Computed values

| formula | symmetry | system | method | remark | result | expt. |
|---|---|---|---|---|---|---|
| CoCuInAl | P4mm | - | DFT-PBE | - | formation energy per atom -0.1 eV/atom | - |
| Na2Mn2AsSb | P4mm | -2.25% (001) biaxial strain, out-of-plane dimension fixed | DFT (LDA) | - | theoretical E_gap 0.2 eV | - |
| GaAlO3 | R32 | -1.2% (10-10) biaxial strain | PBE+SOC | - | theoretical direct band gap 4.011 eV | GaAlO3 (alloy, R-3c): band gap = 6.45 eV (film, XPS energy-loss onset) |
| Sr2TiCoO6 | P4/mmm | +4.5% uniaxial strain along [001] | DFT-PBEsol | doubtful: the k-mesh, or the interpolation on it, may be too coarse | maximum atom-resolved spin moment 1.295 μ_B | - |